NbVC (space group P3m1, no. 156), +4.5% (11-20) biaxial strain by PBEsol → mean atomic volume 13.1 Å3/atom
CoPtCu2 (space group Cmmm) by EAM (force field) → VRH shear modulus G 52.75 GPa, E_Hill 143.5 GPa, ν (Hill average) 0.360, isotropic aggregate V_P 4.258 km s⁻¹, v_t (polycrystal) 1.988 km s⁻¹, elastic-constant Debye temperature T_D 292.3 K
GaAs (space group F-43m, no. 216), with the lattice vectors of GaP by PBEsol → calculated energy band gap 1.09 eV [lab value: unstrained GaAs (F-43m): band gap 1.35 eV (direct)]
ordered Si0.125Ge0.875 (space group Amm2, no. 38), +1% uniaxial strain parallel to [010] by GFN1-xTB (tight binding) → lowest zone-center optical phonon frequency (negative if imaginary) 49.96 cm-1
LiCd (space group Pm-3m, no. 221), under 1 GPa by PBEsol → density of states N(E) averaged over approximately E_F ± 0.2 eV 0.329 states/eV per atom, mean carrier speed at the Fermi energy 11.29 10⁵ m/s
FeCuO4 (space group Amm2, no. 38) by r2SCAN+rVV10 → net spin moment 0.41 μB/atom
Sc2InN3 (space group Immm, no. 71), uniaxially strained by -3% along [010], zero transverse strain by PET-OMAD-S+D3(BJ) (machine-learned potential) → ΔE vs. the undeformed cell 12.99 meV per atom, applied uniaxial stress (σ > 0 for tension) -12.97 GPa
Sr2FeSeO6 (space group Fm-3m, no. 225) by PBEsol → formation energy -1.89 eV atom⁻¹
HfMoCN (space group R3m, no. 160) by PBE → density 11.15 g cm⁻³, average distance from each atom to its closest neighbor 2.201 Å, lattice parameter along the a axis 3.162 Å, c lattice constant 15.50 Å, mean distance d_avg of the 6 nearest atoms from the Hf site 2.246 Å
HfZrGe2O8 (space group I-4, no. 82), +1% uniaxial strain parallel to [110] by PET-MAD-S 1.6 (machine-learned potential) → ΔE vs. the undeformed cell 0.978 meV per atom, applied uniaxial stress (σ > 0 for tension) 2.949 GPa
ordered NiSi0.25Ge0.75 (space group Pm, no. 6), +1.6% (010) biaxial strain by CHGNet 0.3.0 (machine-learned potential) → ΔE vs. the undeformed cell 1.572 meV per atom, avg. in-plane stress (+ = tension) 1.257 GPa
Ca2BiNbO6 (space group Amm2, no. 38) by SevenNet-0 (machine-learned potential) (remark: without LO-TO splitting) → top zone-centre optical mode 811 cm-1
Fe6PtNi5 (space group P4/mmm, no. 123) by PBE → lattice parameter along the a axis 2.573 Å, c lattice constant 21.46 Å, density 9.631 g cm⁻³, average distance from each atom to its closest neighbor 2.527 Å, smallest first-neighbour distance of nickel 2.521 Å, longest Ni bond length in the first coordination shell 2.573 Å
D023 ZrAl3 by r²SCAN → mean atomic volume 17.2 Å3/atom [lab value: volume 17.28 Å³/atom (diffraction)]
Ba2PbHf3O9 (space group P4/mmm, no. 123), under 5 GPa by r²SCAN → m_e* 0.87 m_0
HfN (space group P63/mmc, no. 194) by r²SCAN (remark: without LO-TO splitting) → top zone-centre optical mode 656 cm-1